First-principles data

DFT-PBE run on AgLiTa2O6 (Cmmm) finished: volume = 12.1 Å³/atom
DFT-PBE run on Al3Ga2YN6 (P3m1, No. 156), +3% biaxial strain in the (11-20) plane finished: lattice constant a = 3.313 Å, lattice constant c = 16.41 Å, density = 4.288 g/cm³, mean distance to the nearest neighbour = 1.978 Å, shortest distance from Ga to its first shell of neighbours = 1.998 Å, longest distance from Ga to its first shell of neighbours = 2.036 Å
DFT (LDA) run on Sn2AsI (R-3m, No. 166), at 1.5 GPa (remark: doubtful) finished: density of states within about 0.2 eV of the Fermi level = 0.137 states/eV per atom
MACE-MPA-0 (machine-learned potential) run on IrCo2Si6 (Immm, No. 71) finished: volume = 13.8 Å³/atom
HSEsol run on YLuO3 (P3m1), P3m1 order with 50% unlike pairs (remark: doubtful: it includes the strain energy of another functional's geometry) finished: energy relative to the P3m1 order with 33% unlike pairs = -0.897 meV/atom
MACE-MPA-0 (machine-learned potential) run on HoAuSn (F-43m) finished: volume = 25.2 Å³/atom; vs experimental value: volume 24.22 Å³/atom (diffraction)
optB88-vdW run on BiTaBr (R3m, No. 160), at 1 GPa finished: volume = 24.8 Å³/atom
PBE+D3(BJ) run on Sn2ReNbS8 (Pmm2, No. 25) finished: formation energy = -0.46 eV/atom
PET-OMat-S (machine-learned potential) run on Fe6LiGe4 (R-3m, No. 166), +0.75% biaxial strain in the (0001) plane finished: volume = 13.1 Å³/atom; vs experimental value: unstrained Fe6LiGe4 (R-3m): volume 13.13 Å³/atom (diffraction)
DFT-PBE run on rock-salt lanthanum antimonide finished: longitudinal speed of sound in a polycrystal = 3.845 km/s, transverse speed of sound in a polycrystal = 2.178 km/s, elastic Debye temperature = 220.3 K; vs experimental value: Debye temperature 211 K
PET-OMat-S (machine-learned potential) run on MoNb2O6 (P4_2/mnm, No. 136), -0.75% uniaxial strain along [001] (remark: doubtful: it relaxed to a cell whose proportions differ from the given one's by over 8%) finished: volume = 12.5 Å³/atom
vdW-DF-cx run on AgCr2Te4 (Fd-3m, No. 227), +1% biaxial strain in the (001) plane, other dimensions held finished: computed band gap = 0.00 eV
DFT-PBE run on PtSSe, 2D sheet finished: ionization energy = 5.88 eV
EAM (force field) run on WTi (Cmmm, No. 65), +1.2% uniaxial strain along [001] (remark: without LO-TO splitting) finished: highest zone-center phonon frequency = 274 cm-1
DFT-PBEsol run on L12 trinickel aluminide finished: density = 7.733 g/cm³, mean distance to the nearest neighbour = 2.489 Å, lattice constant a = 3.520 Å, mean distance from the Al site to its 12 nearest neighbours = 2.489 Å; vs experimental value: density 7.5 g/cm³, a = 3.57 Å (γ')
PBEsol+D3(BJ) run on In3Ga4AlS8 (P3m1), on the lattice of In3Ga4AlSe8 finished: computed smallest direct gap = 0.523 eV